[DFT-r2SCAN] Sn₇Ge₂Si₅ (Imm2): lattice constant a = 4.229 Å, unit-cell parameter b = 4.262 Å, unit cell dimension c = 42.63 Å
[DFT-r2SCAN] Ga4AlAs2Sb3 (Cm), Se substituting for Sb (site 3 of 3), 1 in 9: lattice constant a = 13.93 Å, unit-cell parameter b = 4.207 Å, unit cell dimension c = 10.32 Å, mean dopant-site bond length (CN = 4) = 2.596 Å, ΔV_atom/V_atom = -0.120 %
[DFT-r2SCAN] SnGe8Si3 (C2), Sb substituting for Ge (site 4 of 5), 1 in 24: lattice constant a = 5.732 Å, unit-cell parameter b = 17.06 Å, unit cell dimension c = 5.723 Å, mean dopant-site bond length (CN = 4) = 2.658 Å, ΔV_atom/V_atom = 1.874 %
[r²SCAN+D3(BJ)] PtPdS₄ (C2/m): lattice constant a = 11.13 Å, unit-cell parameter b = 3.517 Å, unit cell dimension c = 6.088 Å, ρ = 6.092 g/cc, nearest-neighbor distance averaged over all atoms = 2.381 Å, interaxial angle β in the conventional cell = 100.5 °
[DFT-r2SCAN] SrAl2P2 (P63/mmc): lattice constant a = 3.900 Å, unit cell dimension c = 17.29 Å
[DFT-r2SCAN] InAl₅P₃As₃ (P3m1), Sn substituting for Al (Sn_Al) (site 4 of 5), Sn doping level: 20%: lattice constant a = 3.748 Å, unit cell dimension c = 18.63 Å, mean dopant-site bond length (CN = 8) = 2.897 Å, ΔV_atom/V_atom = 5.939 %
[DFT-r2SCAN] MgZn₅S₃Se₃ (Cm): lattice constant a = 14.59 Å, unit-cell parameter b = 3.941 Å, unit cell dimension c = 9.384 Å, interaxial angle β in the conventional cell = 105.5 °
[r²SCAN+D3(BJ)] HfPt4S4Se6 (Cm): lattice constant a = 30.94 Å, unit-cell parameter b = 3.648 Å, unit cell dimension c = 5.728 Å, ρ = 8.022 g/cc, nearest-neighbor distance averaged over all atoms = 2.452 Å, interaxial angle β in the conventional cell = 91.61 °
[DFT-r2SCAN] InAlN2 (Pmn21): lattice constant a = 3.290 Å, unit-cell parameter b = 11.57 Å, unit cell dimension c = 5.370 Å
[DFT-r2SCAN] AuSn₄Sb₂ (C2/m): lattice constant a = 12.89 Å, unit-cell parameter b = 4.260 Å, unit cell dimension c = 7.932 Å, ρ = 7.419 g/cc, nearest-neighbor distance averaged over all atoms = 2.800 Å, interaxial angle β in the conventional cell = 109.8 °
[DFT-r2SCAN] HfZr3Pd2 (P4mm), Zn substituting for Pd (next to 8 Zr), 1 in 8: lattice constant a = 3.291 Å, unit cell dimension c = 11.03 Å, mean dopant-site bond length (CN = 8) = 2.923 Å, ΔV_atom/V_atom = 0.376 %
[DFT-r2SCAN] ThGe (Fm3̄m): lattice constant a = 6.090 Å; vs expt.: a = 6.046 Å (diffraction)
[DFT-r2SCAN] Cu₃Sn (P6₃/mmc), Y substituting for Sn (Y_Sn), 1 of 6 replaced: lattice constant a = 5.625 Å, unit cell dimension c = 4.220 Å, mean dopant-site bond length (CN = 12) = 2.896 Å, ΔV_atom/V_atom = 2.974 %
[DFT-r2SCAN] Al₂NP (Pmn2₁): lattice constant a = 3.428 Å, unit-cell parameter b = 6.178 Å, unit cell dimension c = 5.537 Å
[DFT-PBEsol] Co₃PtNi₂ (I4₁/amd): lattice constant a = 3.589 Å, unit cell dimension c = 21.03 Å, ρ = 12.00 g/cc, nearest-neighbor distance averaged over all atoms = 2.470 Å, minimum interatomic distance = 2.435 Å
[DFT-r2SCAN] Fe₂Ir₅Ni₂ (C2/m) (remark: not the ground state): lattice constant a = 11.12 Å, unit-cell parameter b = 3.778 Å, unit cell dimension c = 5.937 Å, ρ = 16.69 g/cc, nearest-neighbor distance averaged over all atoms = 2.607 Å, interaxial angle β in the conventional cell = 108.3 °